BP (No. 166) / TM / relative energy vs. the sphalerite-type polymorph 99.98 meV atom⁻¹
Sr4SnS5 (No. 139) / PET-OMAD-S (machine-learned potential) / bulk modulus 54 GPa
PbGe3Si (No. 44) / r²SCAN / lowest zone-center optical phonon frequency (negative if imaginary) 32.94 cm-1
GaBAsSb (Pmm2) / r²SCAN / bulk modulus 82 GPa
Sr2Ca2Bi2S (No. 139), -1.5% axial strain in the [001] direction / r²SCAN / lowest zone-center optical phonon frequency (negative if imaginary) 47.16 cm-1
Al2CS (No. 115), P = 1.5 GPa / r²SCAN / mean atomic volume 15.0 A^3/atom
IrAsTe (No. 31) / GGA-PBEsol / mean atomic volume 20.4 A^3/atom
NiTaF6 (No. 225) / GGA-PBEsol (remark: doubtful) / formation energy from the elements -2.54 eV per atom
LiAgAlGaS4 (No. 82) / PET-OMat-S (machine-learned potential) / mean atomic volume 20.9 A^3/atom
CoNi2Ag (No. 166) / PBEsol+DMFT / calculated electronic band gap 0.00 eV
HfGeO4 (No. 12) / SevenNet-0 (machine-learned potential) / lowest zone-center optical phonon frequency (negative if imaginary) 80.03 cm-1
Ba2Zn3 (No. 71) / r²SCAN / calculated density 5.242 g/cm³ / mean nearest-neighbor separation 2.913 Å / cell parameter a 4.485 Å / b-axis length 6.350 Å / lattice constant c 10.47 Å / average of the 15 shortest interatomic distances from the Ba site 3.804 Å
Eu4AgAs (No. 65) / r2SCAN+D3(BJ) / polycrystalline shear wave velocity 1.595 km/s / elastic-constant Debye temperature TD 168.8 K
Ti3W5 (No. 25) / BLYP (remark: doubtful: it includes the strain energy of another functional's geometry) / formation energy from the elements 0.03 eV per atom
KAuF6 (No. 148) / SevenNet-0+D3(BJ) (machine-learned potential) / mean atomic volume 15.6 A^3/atom; vs experiment: KAuF6 (R-3m): volume 14.83 Å³/atom (diffraction)
ScNb3 (P63/mmc) / r²SCAN / density of states N(E) averaged over approximately EF ± 0.2 eV 1.113 states/eV per atom
TaRhSn (No. 216) / PBE0 / calculated electronic band gap 2.35 eV
MgTeO4 (I-4) / GGA-PBEsol / static k value 3.9
Y2ScInN4 (No. 65), (001)-plane biaxial strain: +2.4%, cell clamped out of plane / TM / total energy per atom referenced to zero strain 18.50 meV atom⁻¹ / average in-plane normal stress (+ tensile, − compressive) 9.245 GPa
ZrVI6 (P-31m), at 8 GPa / r2SCAN+D3(BJ) (remark: not the ground state; without LO-TO splitting) / highest optical phonon frequency at Γ 248 cm-1
CSe2 (C2221) / r²SCAN (remark: without LO-TO splitting) / highest optical phonon frequency at Γ 662 cm-1
InGaAl2N4 (No. 12) / GGA-PBEsol (remark: without LO-TO splitting) / highest optical phonon frequency at Γ 679 cm-1
Ba2La2InGa3Al4 (I4mm), on the lattice of Ba2Sr2InGa3Al4 / HSE / density of states N(E) averaged over approximately EF ± 0.4 eV 0.577 states/eV per atom
NaTaO2 (No. 194) / MACE-MPA-0 (machine-learned potential) / formation energy from the elements -2.24 eV per atom